Computed values

Task: estimate the r2SCAN result for tetragonal CaScAl (I4/mmm, No. 139).
Answer: mass per unit volume 2.24 g/cm3, E_compound − E_competing phases 156 meV atom⁻¹, cohesive energy per atom 3.40 eV atom⁻¹ and density of states at the Fermi level 0.49 per eV per atom

Q: What does r2SCAN give for a (221) slab of cubic Mg₂CuZn₃ (P4₃32, No. 212)?
A: The surface formation energy is 1.3 J/m².

Task: estimate the r2SCAN result for hexagonal Sc₄Mo₁₂N₂₁ (P6̄2m, No. 189).
Answer: compression modulus 293 GPa

Q: What does r²SCANh give for monoclinic AgAuSe (C2/m, No. 12)?
A: The theoretical min. direct gap is 1.04 eV, the theoretical E_gap with SO coupling is 0.91 eV, the mass per unit volume is 9.45 g/cm3 and the E_compound − E_competing phases is 3 meV atom⁻¹.

Task: estimate the r2SCAN result for the (001) surface of Nb3GaSi5 (Cmcm).
Answer: surface formation energy 1.4 J/m²

Task: estimate the a learned potential, on slabs that it relaxed and DFT didn't result for NaMg3AlTe5 (P213).
Answer: mean surface energy γ of the equilibrium morphology (slabs relaxed by ML force field, not by DFT) 0.38 J/m², surface area share of the dominant form in the equilibrium morphology (slabs relaxed by ML potential, not DFT) 99 %, Wulff shape flatness (MLIP-relaxed slabs, no DFT relaxation) 1, elongation of the equilibrium crystal shape from slabs relaxed with a machine-learned potential rather than DFT 1 and Wulff shape sphericity (MLIP-relaxed slabs, no DFT relaxation) 0.91

Q: What does learned potential, on a structure that it relaxed and DFT didn't give for the (10-10) surface of RhAuSn2 (P-3m1)?
A: The E_ads of CO (MLIP energy and geometry, no DFT relaxation) is -0.91 eV.

Task: estimate the r2SCAN result for D022 HfGa₃ (I4/mmm, No. 139).
Answer: average volume per atom 17 Å³/atom
In the lab, HfGa3 (I4/mmm) shows a volume of 17.01 Å³/atom (diffraction).

Task: estimate the HSE06 result for hexagonal AgHg₂ (P6₃/mmc, No. 194).
Answer: theoretical energy band gap 0.0 eV

Task: estimate the r2SCAN result for AuHf8C4PBr7 (Cm).
Answer: formation energy -1.2 eV atom⁻¹

Q: What does r2SCAN give for rhombohedral Ru₇RhPt₂ (R3m, No. 160)?
A: The average volume per atom is 14 Å³/atom.

Task: estimate the the Bethe-Salpeter equation (on r²SCAN's bands, from HSE06's gap) result for monoclinic PbTiSnO₆ (P2₁/c, No. 14) (gap: HSE06).
Answer: energy of the lowest optically active exciton (with E_g from HSE06) 2.95 eV